Calculated properties

r²SCAN run on hexagonal K5AuAs2 [P63/mmc] finished: volume = 34.2 Å³ per atom; vs measured: volume = 34.15 Å³/atom (diffraction)
r²SCAN+rVV10 run on RbNiI3 [P63/mmc] finished: volume = 34.5 Å³ per atom
HSE06 run on triclinic LuHfO3F [P-1] finished: volume = 12.4 Å³ per atom
r²SCAN run on tetragonal TaSiSe [P4/nmm] finished: density = 8.37 g/cm³, energy above competing phases = 66 meV/atom, cohesive energy = 5.68 eV/atom, states at Fermi level = 0.35 per eV per atom
r²SCAN run on L10 CoNi [P4/mmm] finished: formation energy = -0.01 eV per atom
r²SCAN run on Na2CoVO4 [Pc] finished: density = 3.40 g/cm³, energy above competing phases = 100 meV/atom, cohesive energy = 4.87 eV/atom
r²SCAN run on zircon-type LuAsO4 finished: shear modulus = 68 GPa, Young's modulus = 177 GPa
r²SCAN+rVV10 run on clinohedrite (CaZnSiO4·H2O) finished: volume = 10.6 Å³ per atom; vs measured: volume = 10.56 Å³/atom (diffraction)